Simulation summary

DFT (r2SCAN) predicts that Cd2Si2AsP3 (C2) has a mean atomic volume of 21.9 Å³ per atom.
SOGGA predicts that zinc-blende ZnSe (F-43m) (+3% uniaxial strain along [001], other dimensions held) (remark: doubtful) has a static k value of 10.6. Measurements on unstrained ZnSe (zincblende, F-43m) find a static permittivity of 9.2.
rVV10 predicts that SrPbCd2O2S2 (P3m1) (on the lattice of SrPbZn2O2S2) has a lowest zone-center optical phonon frequency (negative if imaginary) of 30.11 1/cm.
PET-OMat-S (machine-learned potential) gives Ti6CN5 (P-6m2) (remark: without LO-TO splitting) a top zone-centre optical mode of 658 1/cm.
DFT (r2SCAN) predicts that WCd3N4 (I-42m) has a formation energy per atom of -0.10 eV per atom.
N12 predicts that Ba2CN2Cl2 (C2/m) has a lowest zone-center optical phonon frequency (negative if imaginary) of 66.37 1/cm, an ε_∞ (isotropic average) of 3.043 and a long-wavelength index of refraction (isotropic average) of 1.744.
DFT (PBEsol) predicts that B33 TiNi (-1.5% (001) biaxial strain) has a mean atomic volume of 13.1 Å³ per atom. In the lab, unstrained TiNi (P21/m) shows a volume of 13.64 Å³/atom (diffraction).
r²SCAN+D3(BJ) gives Nb8Te3Se (I4mm) a mean atomic volume of 20.9 Å³ per atom.
DFT (r2SCAN) gives V2Ru3 (I4/mmm) a ρλ along the c-axis of 25.58 10⁻¹⁶ Ω m².
hybrid DFT (HSE06) predicts that CuNiYLa (Amm2) (remark: doubtful) has an average electron speed at the Fermi level of 3.852 10⁵ m/s.
HSE12s predicts that copper indium disulfide (P-4m2) (constrained to the CuInSe2 lattice) has a calculated direct gap E_g,dir of 1.030 eV. As measured, unstrained CuInS2 (chalcopyrite, I-42d) has a band gap of 1.53 eV (300 K).
PBEsol+SOC gives manganous oxide (F-43m) a net magnetization of 2.49 μB/atom.
rigid-ion Morse (force field) gives SnGeO4 (Cmmm) (+3% (001) biaxial strain) a strain energy of 26.21 meV/atom and an average in-plane normal stress (+ tensile, − compressive) of 12.43 GPa.
DFT (r2SCAN) predicts that MoNi3 (Pmmn) has a mean atomic volume of 11.5 Å³ per atom. Measurements on it find a volume of 11.90 Å³/atom (diffraction).
MACE-MPA-0 (machine-learned potential) gives ZnHgS2 (I-42d) (at p = 4.5 GPa) (remark: without LO-TO splitting) a top zone-centre optical mode of 328 1/cm.
DFT (r2SCAN) gives Al2SSe2 (I41md) a formation energy per atom of -1.06 eV per atom.
PET-OMat-S (machine-learned potential) predicts that W3Te4 (P63/m) (-3% uniaxial strain along [1-100]) has a lowest zone-center optical phonon frequency (negative if imaginary) of 48.50 1/cm.
GFN1-xTB (tight binding) predicts that Al3P2As (P3m1) (+0.75% uniaxial strain along [1-100]) has a strain energy of 0.348 meV/atom and an axial stress under uniaxial loading (tensile positive) of 0.693 GPa.
rVV10 predicts that CuAgMg (P4/nmm) has an electronic DOS in a window of about ±0.2 eV centered on the Fermi energy of 0.311 states/eV per atom.
PBEsol+DMFT predicts that Fe5SiAs (P4/mmm) (-2% (001) biaxial strain) has a largest paramagnetic-state d-shell local moment at long times of 1.711 μ_B and a largest unscreened (instantaneous) d-shell local moment of 2.244 μ_B.
optPBE-vdW predicts that KNa2P (Fm-3m) has a formation energy per atom of -0.36 eV per atom.
DFT (PBEsol) predicts that Ga3In2NAs4 (R3m) has a lowest zone-center optical phonon frequency (negative if imaginary) of 34.50 1/cm.
WC predicts that PbIn2BaCl6 (R3) has a m_e* of 1.31 m0.
DFT (r2SCAN) gives Cu2BaGeSe4 (I222) a formation energy per atom of -0.81 eV per atom.